First-principles data

| compound | symmetry | case | functional | result | experiment |
|---|---|---|---|---|---|
| ilmenite magnesium titanate | - | P = 2.5 GPa | DFT-PBEsol | stiffness matrix element C33 278.6 GPa; stiffness matrix element C44 85.80 GPa; polycrystalline Poisson's ratio ν (Hill average) 0.287; longitudinal sound velocity vl (polycrystalline) 8.813 km s⁻¹; speed of sound (shear waves, polycrystal) 4.820 km s⁻¹; elastic Debye temperature θD 741.4 K | MgTiO3 (R-3) at ambient pressure: Debye temperature 687 K (from elastic constants, from the density and sound velocities measured by Liebermann); MgTiO3 (ilmenite structure, R-3) at ambient pressure: longitudinal speed of sound 8.38 km/s (polycrystal), transverse speed of sound 4.49 km/s (polycrystal) |
| CrW | Pm-3m | - | DFT (LDA) | DOS within ~0.4 eV of EF 0.567 states/eV per atom; enthalpy of mixing ΔH_mix with respect to pure Im-3m chromium and Im-3m tungsten 31.77 meV per atom | - |